r2SCAN+DMFT at 600 K with a fixed double counting, paramagnetic gives Ti$_2$Co$_3$RhSn$_2$ intermetallic (#224) (double counting: fixed, bands: r2scan, kelvin: 600) a paramagnet's gap by DMFT of 0.0 eV, a paramagnet's largest lasting local moment along one axis by DMFT of 0.58 μB and a largest instantaneous local moment along one axis by DMFT of 1.54 μB.
r2SCAN gives CoZn$_2$In intermetallic (#62) a largest atomic moment of 1.14 μB, a magnetisation of 0.00 T, a size of the spin polarisation at Fermi level of 0.00 % and a lead of parallel spins over the best other order of -19 meV per magnetic atom.
r2SCAN predicts that barium gallium oxide (Ba$_2$GaO$_3$) (#4) has a magnetic moment of 0.00 μB/atom.
r2SCAN+rVV10 gives Hg$_2$TeSe (#10) a formation energy of -0.18 eV/atom.
r2SCAN+rVV10 gives rhombohedral BePtSe₃ (R3m) a magnetic moment of 0.00 μB/atom.
r2SCAN predicts that NiInC (Pm) has a density of 6.76 g/cm³, an energy above competing phases of 82 meV/atom, a cohesive energy of 4.95 eV/atom and a states at Fermi level of 0.37 per eV per atom.
r2SCAN predicts that MgTa$_2$Mn intermetallic (#123) has a density of 10.88 g/cm³, an energy above competing phases of 132 meV/atom, a cohesive energy of 5.15 eV/atom and a states at Fermi level of 0.59 per eV per atom.
r2SCAN predicts that WMn$_2$ intermetallic (#194) has a volume of 13.2 Å³/atom.
r2SCAN+rVV10 gives SnTeO$_4$ (#4) a magnetic moment of 0.00 μB/atom.
Experiment gives Fe2As (P4/nmm) a bulk modulus of 168.6 GPa (high-pressure synchrotron X-ray diffraction). r2SCAN predicts that Fe$_2$As (diiron arsenide) (#38) has a bulk modulus of 113 GPa.
r2SCAN gives Al$_5$B$_3$C$_6$ (#8) a shear modulus of 49 GPa and a Young's modulus of 129 GPa.
r2SCAN+rVV10 gives indium gallium sulfide (InGaS) (#129) a volume of 21.6 Å³/atom.
Experimentally, Sb (R-3m) has a bulk modulus of 40.43 GPa (298 K, isothermal). r2SCAN+D4 predicts that rhombohedral Sb (R-3m) has a bulk modulus of 38 GPa.
r2SCAN predicts that platinum germanide (PtGe$_3$) (#204) has a volume of 20.2 Å³/atom.
In the lab, ZrOS (P213) shows a density of 4.87 g/cm³ (cubic). r2SCAN+rVV10 predicts that ZrOS (P213) has a density of 4.98 g/cm³, an energy above competing phases of -46 meV/atom and a cohesive energy of 6.81 eV/atom.
r2SCAN predicts that lanthanum hafnium nitride (La$_3$Hf$_4$N$_3$) (#147) has a density of 8.96 g/cm³, an energy above competing phases of 165 meV/atom, a cohesive energy of 6.18 eV/atom and a states at Fermi level of 0.53 per eV per atom.